Simulation summary

According to r2SCAN+rVV10, tetragonal BiOI has a volume per atom of 24.6 Å³/atom. In the lab, it shows a volume of 24.16 Å³/atom (diffraction).

At the PET-OMat-S+D3(BJ) (machine-learned potential) level, Mg2AsBr [No. 160] shows a volume per atom of 27.9 Å³/atom.

According to PET-OMAD-S (machine-learned potential), InGaAsSb [Pmm2] has a volume per atom of 28.4 Å³/atom.

At the PET-OMat-S (machine-learned potential) level, γ-P3N5 [Imm2] (+2.4% biaxial strain in the (001) plane) shows a volume per atom of 10.0 Å³/atom. Measurements on unstrained P3N5 (Imm2) find a volume of 9.25 Å³/atom (diffraction).

According to DFT-LDA, Ga2ScBN4 [No. 8] has a volume per atom of 10.3 Å³/atom.

At the EAM (force field) level, Fe3Co2Ni [No. 65] (remark: doubtful: it relaxed to a cell whose proportions differ from the given one's by over 8%) shows a volume per atom of 11.4 Å³/atom.

According to PBE+D3(BJ), WPBr [P-6m2] has a volume per atom of 17.8 Å³/atom.

According to PBE+D3(BJ), 4H-ZnS has a volume per atom of 19.8 Å³/atom. As measured, ZnS (P63mc) has a volume of 19.81 Å³/atom (4-layer polytype, diffraction).

According to PET-OMat-S+D3(BJ) (machine-learned potential), BaCaTi2O6 [No. 225] (under biaxial strain of +1.2% in the (001) plane) has a volume per atom of 12.4 Å³/atom.

According to GGA-PBE, EuSnN2 [P3m1] has a volume per atom of 18.4 Å³/atom.

According to GGA-PBE, MnRhLi2 [No. 225] (at 3 gigapascals) has a volume per atom of 12.7 Å³/atom.

According to GGA-PBEsol, InGaAl2N4 [No. 156] has a volume per atom of 11.9 Å³/atom.

According to SevenNet-l3i5 (machine-learned potential), BaMn2SnO6 [P4/mmm] (at 3 GPa) has a volume per atom of 12.0 Å³/atom.

According to DFT-LDA, ZnAl2S2Se2 [No. 35] has a volume per atom of 21.2 Å³/atom.

According to MACE-MPA-0 (machine-learned potential), Ti2NbTa2C5 [No. 160] (under biaxial strain of -0.5% in the (10-10) plane) has a volume per atom of 10.8 Å³/atom.

At the DFT-LDA level, VZrC2 [No. 123] shows a volume per atom of 10.7 Å³/atom.

According to GGA-PBE, Pb2ZrSnO6 [No. 123] has a volume per atom of 14.3 Å³/atom.

At the PET-OMat-S+D3(BJ) (machine-learned potential) level, Na2PtH6 [No. 225] shows a volume per atom of 10.1 Å³/atom.

At the PET-MAD-S 1.6 (machine-learned potential) level, Cd2Hg5S7 [No. 160] shows a volume per atom of 25.9 Å³/atom.

According to GGA-PBE, Li2ZnOSe [No. 123] (-1.2% strain applied along the [100] axis) has a volume per atom of 12.8 Å³/atom.

At the vdW-DF2 level, Ti4TaN5 [No. 71] shows a volume per atom of 10.5 Å³/atom.

At the DFT-LDA level, MoHfP2 [No. 164] shows a volume per atom of 15.3 Å³/atom.

At the GGA-PBE level, Ba2Pd4PSi3 [No. 99] shows a volume per atom of 20.2 Å³/atom.

According to revPBE+D3(BJ), SnSi2O6 [No. 5] (under biaxial strain of -1.2% in the (100) plane) has a volume per atom of 13.3 Å³/atom.

At the GGA-PBEsol level, Pb3SnTi2O9 [No. 99] (under biaxial strain of -0.5% in the (001) plane) shows a volume per atom of 12.9 Å³/atom.

At the r²SCAN level, MgTiO3 [C2/m] (+1% biaxial strain in the (001) plane) shows a volume per atom of 10.6 Å³/atom. In experiments on unstrained MgTiO3 (R-3), the volume is 10.25 Å³/atom (diffraction).

At the CHGNet 0.3.0+D3(BJ) (machine-learned potential) level, Li5Cl4Br [Immm] (-1.2% biaxial strain in the (010) plane) shows a volume per atom of 16.5 Å³/atom.

At the GGA-PBEsol level, PrN [No. 225] shows a volume per atom of 15.4 Å³/atom. As measured, it has a volume of 16.73 Å³/atom (diffraction).

At the GGA-PBEsol level, rutile MgF2 [P42/mnm] shows a volume per atom of 11.0 Å³/atom. In the lab, MgF2 (P42/mnm) shows a volume of 10.73 Å³/atom (diffraction).

According to r2SCAN+rVV10+SOC, PbSb2S2Te2 [No. 166] has a volume per atom of 28.8 Å³/atom.

According to PET-OMAD-S (machine-learned potential), YMo4N5 [No. 123] (+1.5% strain applied along the [001] axis) has a volume per atom of 17.7 Å³/atom.

At the DFT-LDA level, In2TeSe [No. 156] shows a volume per atom of 30.4 Å³/atom.